Calculated properties

Task: estimate the DFT-PBE result for CaIrSn3 (I4mm).
Answer: average volume per atom 25.8 Å^3/atom

Q: What does DFT (r2SCAN) give for MoFeP2 (P6_3/mmc)?
A: The mass per unit volume is 6.62 g/cm³, the formation energy with respect to competing phases is 43 meV per atom, the energy of cohesion is 4.80 eV/atom and the density of states at the Fermi level is 0.32 per eV per atom.

Task: estimate the DFT (r2SCAN) result for Cr2ReO6 (P-31m).
Answer: average volume per atom 9.8 Å^3/atom
As measured, Cr2ReO6 (P42/mnm) has a volume of 10.22 Å³/atom (diffraction).

Task: estimate the DD-r2SCANH result for Na5VO4(SO4) (P21).
Answer: calculated bandgap energy 8.39 eV

Task: estimate the DFT (r2SCAN) result for PbSnO3 (P-31m).
Answer: ΔE_f -1.60 eV/atom

Q: What does DFT (r2SCAN) give for MgFe3As2 (P4mm)?
A: The mass per unit volume is 6.25 g/cm³, the formation energy with respect to competing phases is 93 meV per atom, the energy of cohesion is 3.75 eV/atom and the density of states at the Fermi level is 0.52 per eV per atom.

Q: What does DFT (r2SCAN) give for Y2CAs (I-42d)?
A: The average volume per atom is 19.4 Å^3/atom.

Q: What does DFT (r2SCAN) give for EuMgH4 (Cmc2_1)?
A: The ΔE_f is -0.49 eV/atom.